La2Zr2O7 (Fd-3m), -0.5% uniaxial strain along [111]; GGA-PBEsol; a: 10.73 Å; density ρ: 6.153 g/cm3; average distance from each atom to its closest neighbor: 2.156 Å; shortest La nearest-neighbour distance: 2.318 Å; longest La–neighbour distance in the first coordination sphere: 2.615 Å; average strain perpendicular to the loading direction: 0.134 %; vs experiment: unstrained La2Zr2O7 (Fd-3m): a = 10.807 Å (polycrystal, X-ray diffraction), density = 5940 kg/m³